DFT results

Within r2SCAN+rVV10, Pb2MgCl6 (lead magnesium chloride) (P-3, No. 147) is found to have a volume per atom of 24 Å^3/atom.

Within DFT-r2SCAN, PtRhO2 (P63/mmc) is found to have a volume per atom of 12 Å^3/atom.

As measured, La3MnGaSe7 (P63) has a volume of 25.68 Å³/atom (293 K, diffraction). Within r2SCAN+rVV10, La3MnGaSe7 (lanthanum manganese gallium selenide) (P6_3, No. 173) is found to have a volume per atom of 26 Å^3/atom.

Within DFT-r2SCAN, Mn2GeTe (Ima2, No. 46) is found to have a volume per atom of 23 Å^3/atom.

In the lab, RbAu (Pm-3m) shows a volume of 34.41 Å³/atom (293 K, diffraction). Within DFT-r2SCAN, the Rb-Au compound RbAu (P6_3/mmc, No. 194) is found to have a volume per atom of 53 Å^3/atom.

Within DFT-HSE06, Sn(SO4)2 (Pa-3) is found to have a volume per atom of 12 Å^3/atom.

Al14As3P11 (P3, No. 143) was studied in r2SCAN+rVV10, where its volume per atom equals 21 Å^3/atom.

Li10Be3O8 (lithium beryllium oxide) (P2/c, No. 13) was studied in DFT-r2SCAN, where its volume per atom equals 8 Å^3/atom.

Within r2SCAN+rVV10, CsSbO2 (C2/c, No. 15) is found to have a volume per atom of 23 Å^3/atom.

B9C3N8 (P-4m2, No. 115) was studied in DFT-r2SCAN, where its volume per atom equals 6 Å^3/atom.

Within HSE06+D3, ordered Al2Ge0.5Si0.5Te (I-42m, No. 121) is found to have a volume per atom of 26 Å^3/atom.

Within r2SCAN+rVV10, Ge4Te3Se (R3m) is found to have a volume per atom of 26 Å^3/atom.

Yb2Ta4C5 (ytterbium tantalum carbide) (P-3m1, No. 164) was studied in DFT-r2SCAN, where its volume per atom equals 13 Å^3/atom.

Cd2SiO4 (R-3, No. 148) was studied in r2SCAN+rVV10, where its volume per atom equals 14 Å^3/atom.

Within DFT-r2SCAN, PaCo2Si2 (protactinium cobalt silicide) (I4/mmm, No. 139) is found to have a volume per atom of 15 Å^3/atom.

Within DFT-r2SCAN, K4Mg3BeTe4Cl4 (P1, No. 1) is found to have a volume per atom of 31 Å^3/atom.